Calculated properties

CaLaMg2Au3Te2 (P4/nmm) was studied in r²SCAN, from the optical spectrum, where its free-carrier plasma energy equals 3.71 eV.
TiWO5 (I4) was studied in r²SCAN+U, where its ΔH_f equals -2.6 eV/atom.
CaPt3O6 (C2/m) was studied in Boltzmann equation in r²SCAN, where its relative coherence contribution to the lattice thermal conductivity at 300 K (BTE, r2SCAN) equals 0.98 %, its κ_L,max/κ_L,min at 300 K (r2SCAN, BTE) equals 4.39, its smallest eigenvalue of the κ_L tensor at 300 K (r2SCAN-BTE) equals 6.09 W/(m K), its average frequency-normalised phonon linewidth at 300 K (Boltzmann transport, r2SCAN) equals 0.84 % and its directionally averaged lattice thermal conductivity κ_L at 300 K from the r2SCAN phonon BTE equals 18.48 W/(m K).
Within r2SCAN, CsAuZn2 (R3m) is found to have a ΔH_f of -0.2 eV/atom.
Within HSE06, In2Ti2O7 (Fd-3m) is found to have a high-frequency relative permittivity of 5.37, a lowest optical phonon frequency at Γ of -81 cm-1 and a top of the phonon spectrum at Γ with the LO–TO correction applied of 827 cm-1.
Within HSE06, GaAlF6 (C2/m) is found to have a theoretical energy gap of 8.8 eV.
FeCoP2 (Pmn2_1) was studied in r2SCAN, where its B_0 equals 217 GPa.
BiS2 (bismuth disulfide) (C2/m) was studied in an optimally tuned hybrid with spin-orbit coupling, where its theoretical energy gap equals 1.2 eV. In experiments on BiS2 (C2/m), the optical gap is 1.1 eV (at an unstated temperature, by UV-Vis-NIR spectroscopy).
Ra4SnBi (P4/mmm) was studied in r2SCAN, where its magnetic moment per atom equals 0.2 μB/atom.
Within r2SCAN, NbRe4N3 (P-6m2) is found to have a B_0 of 395 GPa.
Within r2SCAN, ZnSb2 (P2_1/c) (temperature: 300) is found to have a c-axis lattice thermal conductivity at 300 K from the Boltzmann transport equation with r2SCAN of 8.80 W/(m K).
Within r2SCAN, LuIr3Si7 (R-3c) is found to have a r2SCAN full-QHA average linear CTE at 300 K of 6.7 ppm/°C and a degree of cancellation of the positive thermal expansivity contribution by negative-γ phonon modes at T = 300 K (r2SCAN meta-GGA) of 0.00 %.
RbMn4O8 (P2_1/m) was studied in r2SCAN, where its ρ equals 5.06 g/cm³, its E_compound − E_competing phases equals 4 meV/atom and its cohesive energy of the solid equals 4.88 eV/atom.
DyNi4In (F-43m) was studied in r2SCAN, where its ρ equals 10.04 g/cm³, its E_compound − E_competing phases equals -28 meV/atom and its DOS at the Fermi level equals 0.70 per eV per atom.
Li3AuZnGaAs3 (C222_1) was studied in r2SCAN, where its V/N equals 18 Å^3/atom.
InSnO2 (I4/mmm) was studied in r2SCAN, where its V/N equals 18 Å^3/atom.